Computed values

baddeleyite (zirconia) / DFT (PBEsol) / volume per atom 11.6 Å³/atom; vs experiment: volume = 11.73 Å³/atom (298 K, diffraction)
Mn2NiPd3Ge3 (space group Amm2) / AM05 / volume per atom 13.8 Å³/atom